Computed values

* Cu2CoAl (space group P-3m1), +0.75% uniaxial strain along [0001]: EAM (force field) average volume per atom 12.7 Å^3/atom
* Ti2NbCN2 (space group Amm2): DFT-r2SCAN unit cell dimension a 4.333 Å, b-axis lattice constant 4.330 Å, c-axis length 12.98 Å, density ρ 6.236 g/cm3, mean nearest-neighbour distance 2.136 Å, minimum distance from C to its nearest neighbors 2.128 Å
* WN (tungsten mononitride) (space group P6_3/mmc): DFT-r2SCAN average volume per atom 10.1 Å^3/atom [measured: WN (P-6m2): volume 10.23 Å³/atom (diffraction)]
* ordered ZnS0.5Se0.5 (space group P3m1): DFT-PBEsol minimum optical phonon frequency ω_min at the Γ point (imaginary modes negative) 56.36 cm^-1, relative permittivity εr (electronic contribution, averaged over directions) 6.599, zero-frequency electronic refractive index (directional average) 2.569
* Rb3Sb2Cl9 (space group P321): DFT-PBEsol (remark: doubtful) average volume per atom 31.9 Å^3/atom
* Mg4Sb2Se (space group P4/mmm): DFT (LDA) (remark: doubtful: the cell is unstable against strain in DFT) second-order elastic constant C11 100.8 GPa, second-order elastic constant C12 15.75 GPa, second-order elastic constant C13 18.06 GPa, second-order elastic constant C33 112.3 GPa, second-order elastic constant C44 19.54 GPa
* Sc3LuN (space group Pm-3m): DFT-PBEsol heat of formation -0.63 eV/atom
* 2H delafossite copper gallium oxide: DFT-PBE average volume per atom 11.6 Å^3/atom [measured: CuGaO2 (R-3m): volume 11.32 Å³/atom (diffraction)]
* InAlO3 (space group R32), -0.5% biaxial strain in the (0001) plane: MACE-MPA-0 (machine-learned potential) average volume per atom 10.8 Å^3/atom
* ordered W0.5Mo0.5Se2, 2D sheet, biaxially strained in plane by -2%: GFN1-xTB (tight binding) electron effective mass m* 0.71 m₀
* TaW2ReSe8 (space group Pmm2), under uniaxial strain of -0.8% in the [001] direction: PBE+D3(BJ) (remark: doubtful) largest single-site spin moment (m_max) 0.240 μB
* HfMoSi (space group Pnma), +3.38% [100]/[010] shear strain: DFT-PBEsol electronic density of states near the Fermi level (within about 0.4 eV) 0.439 states/eV per atom, strain energy 8.335 meV atom⁻¹, shear stress τ 4.892 GPa
* Bi2Sb2S3Te3 (space group Cm): LAK calculated smallest valence-to-conduction band gap at the same k-point 0.888 eV
* Janus PtSSe (space group P3m1): PBE+D3(BJ) G_Hill 47.88 GPa, aggregate Young's modulus Y (VRH) 116.5 GPa, second-order elastic constant C11 211.3 GPa, second-order elastic constant C12 63.79 GPa, second-order elastic constant C13 39.25 GPa, second-order elastic constant C33 54.19 GPa
* tetragonal silicon disulfide (space group I-42d), (001) biaxial strain, ε = +0.8%: DFT-PBE strain energy 0.157 meV atom⁻¹, mean in-plane stress σ∥ (positive = tensile) 0.199 GPa
* RuCo4Si10 (space group R-3m), under uniaxial strain of -1.5% in the [0001] direction: DFT-PBE average Poisson strain 0.531 %